{"formula": "orthorhombic FeCoSi", "sg": "Pnma, no. 62", "xc": "PBEsol", "lattice constant a [Å]": 4.802, "lattice constant b [Å]": 3.718, "lattice constant c [Å]": 7.040, "experimental value": "a = 4.942, b = 3.776, c = 7.172 Å (powder, Guinier X-ray diffraction, on the paper's own axes)"}